Q: What does BLYP give for Mn7Ir (Fm-3m)?
A: The near-Fermi-level density of states (DOS, window half-width ≈ 0.2 eV) is 1.469 states/eV per atom, the spin polarization ratio near the Fermi energy is 11.19 % and the maximum atom-resolved spin moment is 0.256 μB.

Q: What does r²SCAN give for NbMoS4 (P-3m1) (remark: doubtful: it includes the strain energy of another functional's geometry)?
A: The ΔHf is -1.1 eV per atom.

Q: What does r²SCAN give for NbV4Rh (F-43m)?
A: The near-Fermi-level density of states (DOS, window half-width ≈ 0.2 eV) is 1.214 states/eV per atom.

Q: What does r²SCAN give for Zr3GeO8 (I-42m)?
A: The reciprocal of the direction-averaged inverse hole effective mass is 2.001 m_0.

Task: estimate the PBEsol result for Pb5HgSe6 (C2/m) (+0.75% biaxial strain in the (001) plane).
Answer: mean atomic volume 28 Å^3/atom

Task: estimate the LDA result for IrCoTa2Si2 (P-4m2) (remark: doubtful: it includes the strain energy of another functional's geometry).
Answer: ΔHf -0.7 eV per atom

Q: What does r²SCAN+D3(BJ) give for C4H6N4O4 (R-3) (under an applied pressure of 4 GPa)?
A: The lowest ω_opt(Γ) (< 0 if imaginary) is 54.08 cm⁻¹.

Q: What does HSE06 give for UNa2O4 (Pbam) (+4.5% [100]/[010] shear strain)?
A: The calculated VBM–CBM gap is 3.9 eV.

When C4H5BrClN3 (P-1) is measured, the volume is 11.97 Å³/atom (158 K, diffraction).
Task: estimate the r²SCAN+D3(BJ) result for C4H5BrClN3 (P-1).
Answer: mean atomic volume 12 Å^3/atom

Task: estimate the r²SCAN result for Ga2Al2N3As (P3m1).
Answer: near-Fermi-level density of states (DOS, window half-width ≈ 0.2 eV) 0.091 states/eV per atom

Task: estimate the SOGGA result for NbTl2Br4I2 (I4/mmm).
Answer: ΔHf -0.9 eV per atom

Q: What does r²SCAN+rVV10 give for Pb5ZnSTe5 (P3m1)?
A: The ΔHf is -0.3 eV per atom.

Task: estimate the r²SCAN+D3(BJ) result for C6H8O4 (P1) (under an applied pressure of 4 GPa).
Answer: calculated VBM–CBM gap 3.4 eV

Task: estimate the r²SCAN result for Pt2B (Pnnm) (under an applied pressure of 4 GPa).
Answer: b-axis lattice constant 5.601 angstrom, unit-cell edge length c 3.269 angstrom, density ρ 17.18 g/cc and ⟨dNN⟩ 2.149 angstrom

Task: estimate the RS-DDH+SOC result for RbKSnCl6 (I-4).
Answer: calculated VBM–CBM gap 5.6 eV

Task: estimate the PET-OMat-S (machine-learned potential) result for AgMnSrP (P4/nmm).
Answer: mean atomic volume 21 Å^3/atom

Task: estimate the DD-RSH-CAM result for Ga3Se2S (P3m1) (+0.75% isotropic strain within the (0001) plane) (remark: doubtful: the cell may not be fully relaxed).
Answer: calculated min. direct gap 1.921 eV

Task: estimate the PBEsol result for Au3Na2KAsP (Cm) (chemically ordered, Cm).
Answer: ΔHf -0.4 eV per atom

Q: What does PBEsol+DMFT give for CuLu3O6 (P-1) (+3% uniaxial deformation along [010])?
A: The highest long-lived on-site d-electron moment in the paramagnetic (PM) phase is 0.019 μB and the max. instantaneous d moment is 0.811 μB.

Q: What does r²SCAN give for Hf10In6N (P-31m)?
A: The density ρ is 11.86 g/cc, the ⟨dNN⟩ is 2.656 angstrom, the unit-cell edge length a is 8.374 angstrom, the unit-cell edge length c is 5.735 angstrom and the ⟨d⟩ from the In site to its 12 NNs is 3.120 angstrom.

Task: estimate the MS2 result for Rh3Fe2Ge (P-3m1) (remark: doubtful: it includes the strain energy of another functional's geometry).
Answer: ΔHf -0.3 eV per atom

Q: What does LDA give for CClN (Pmmn) (constrained to the CBrN lattice) (remark: doubtful)?
A: The reciprocal of the direction-averaged inverse hole effective mass is 6.364 m_0.

Q: What does MS0 give for InSc2S (R-3m) (remark: doubtful: it includes the strain energy of another functional's geometry)?
A: The ΔHf is -1.2 eV per atom.

Task: estimate the vdW-DF-cx result for AlCdSbSe (R3m).
Answer: lowest ω_opt(Γ) (< 0 if imaginary) 39.55 cm⁻¹